r2SCAN+D3(BJ)-ATM+SOC predicts that C₄H₂₀B₄Br₂N₂O₆ (P-1, No. 2) (at 3 GPa) (remark: doubtful) has an electron effective mass of 9.20 m_e. HSE06 predicts that Pb₄SnSe₃Te₂ (R3m, No. 160) has a computed smallest direct gap of 0.715 eV. HSE06 gives zinc-blende ZnSe (F-43m) a computed smallest direct gap of 2.348 eV. Experiment gives it a band gap of 2.67 eV (cubic, 300 K). SevenNet-l3i5 (machine-learned potential) predicts that CoPdSi (P6₃/mmc, No. 194) has an elastic constant C44 of 48.27 GPa, a Poisson's ratio (Hill average) of 0.397, a longitudinal speed of sound in a polycrystal of 5.731 km/s, a transverse speed of sound in a polycrystal of 2.366 km/s and an elastic Debye temperature of 344.0 K. HSE06 predicts that Ag4InBi (F-43m) has an elastic constant C12 of 61.04 GPa. r2SCAN gives wurtzstannite Cu₂ZnSnS₄ (-1.2% biaxial strain parallel to (010)) a volume of 20 Å³/atom. When unstrained Cu2ZnSnS4 (I-4) is measured, the volume is 20.02 Å³/atom (293 K, diffraction). PET-OMAD-S (machine-learned potential) gives Rb₃KBe₂Pb₂ (Pm, No. 6) a formation energy of 0.1 eV/atom. PET-MAD-S 1.6 (machine-learned potential) gives ZrTa₂Ti₃Sn₃ (Amm2, No. 38) a bulk modulus of 124 GPa. r2SCAN gives CoIn2SiO6 (R3) a volume of 11 Å³/atom. optB86b-vdW gives VP (I4₁md, No. 109) a shear modulus (Hill average) of 115.4 GPa, a Young's modulus (Hill average) of 286.1 GPa, an elastic constant C11 of 316.9 GPa, an elastic constant C12 of 162.1 GPa, an elastic constant C13 of 112.6 GPa and an elastic constant C33 of 260.8 GPa. BEEF-vdW predicts that Pt3SSe2Te3 (P3m1) has a volume of 24 Å³/atom. MACE-MPA-0 (machine-learned potential) predicts that hexagonal close-packed Li has a volume of 20 Å³/atom. Experiment gives it a volume of 21.34 Å³/atom (78 K, diffraction). MS0 gives Au₃AgBi₂In₂ (Cm, No. 8) a density of states within about 0.4 eV of the Fermi level of 0.367 states/eV per atom. rev-vdW-DF2 predicts that HfSnSe₂Te₂ (Pm, No. 6) (biaxially strained by -3% in the (001) plane, cell otherwise fixed) has a density of states within about 0.4 eV of the Fermi level of 0.333 states/eV per atom, an energy relative to the unstrained cell of 18.08 meV/atom and a mean in-plane stress, positive in tension of -3.432 GPa. r2SCAN+D3(BJ) gives C13H10N4Te5 (C2) (+1.5% biaxial strain in the (010) plane) a computed smallest direct gap of 1.492 eV. PBEsol+D3(BJ) predicts that Rb₃SbF₆ (R3, No. 146) (+2% biaxial strain parallel to (0001)) (remark: doubtful) has an electron effective mass of 2.15 m_e. LAK gives Ti₃Mo (Cmcm, No. 63) (remark: doubtful: it includes the strain energy of another functional's geometry) an energy relative to the Immm structure of 35.49 meV/atom. MS-PBEl predicts that Ta₂V (I4/mmm, No. 139) has a computed band gap of 0.0 eV. rSCAN predicts that Ta2CoAl3 (P63/mmc) (remark: doubtful: it includes the strain energy of another functional's geometry) has a formation energy of -0.4 eV/atom. PBEsol gives PbCdTe₂ (P3m1, No. 156) an electron effective mass of 0.30 m_e. r2SCAN gives CePt (Cmcm) (+1.2% uniaxial strain along [100]) a density of states within about 0.2 eV of the Fermi level of 1.790 states/eV per atom, a mean Fermi velocity of 2.393 10⁵ m/s, a spin polarisation near the Fermi level of 58.50 % and a largest spin moment on one atom of 0.839 μB. PBEsol gives beta-Si₃N₄ (-1.6% [0001] uniaxial strain) (remark: without LO-TO splitting) a highest zone-center phonon of 1056 cm-1. Measurements on unstrained Si3N4 (P63/m) find a highest zone-centre phonon of 1047 cm⁻¹ (Raman). HSE06+D3 predicts that C4H10F4SiS2 (P21/c) has a volume of 10 Å³/atom. SOGGA gives Sc₂SbBi (R-3m, No. 166) a density of states within about 0.2 eV of the Fermi level of 0.202 states/eV per atom and a mean Fermi velocity of 6.773 10⁵ m/s. HISS predicts that VTaSe₄ (P2/c, No. 13) has a computed band gap of 0.0 eV. MACE-MPA-0 (machine-learned potential) gives CoPtCuAl₆ (P4mm, No. 99) (remark: without LO-TO splitting) a highest zone-center phonon of 357 cm-1. r2SCAN predicts that Sc₄Te₃Se (Fm-3m, No. 225) (remark: doubtful: two programs disagree under PBEsol) has an energy relative to the Cmmm order of 47.37 meV/atom. HSE06 predicts that Sn₂HfF₈ (C2/m, No. 12) (+0.75% biaxial strain parallel to (001)) has a computed smallest direct gap of 5.197 eV. PBEsol gives AgTaO3 (Pm-3m) a volume of 12 Å³/atom. Measurements on AgTaO3 (R3c) find a volume of 12.10 Å³/atom (diffraction). PBEsol+D3(BJ) predicts that NaCdF₃ (Pm-3m, No. 221) has a formation energy of -2.2 eV/atom. HSE06+D3 predicts that C₁₂H₉NOS₂ (P2₁/c, No. 14) has a lattice constant a of 6.801 Å, a lattice constant b of 7.376 Å, a lattice constant c of 22.12 Å, a density of 1.484 g/cm³, a mean distance to the nearest neighbour of 1.203 Å and a β of the conventional cell of 94.08 °. HISS gives HfPt₂Ni (I4/mmm, No. 139) a density of states within about 0.2 eV of the Fermi level of 0.274 states/eV per atom and a mean Fermi velocity of 6.871 10⁵ m/s.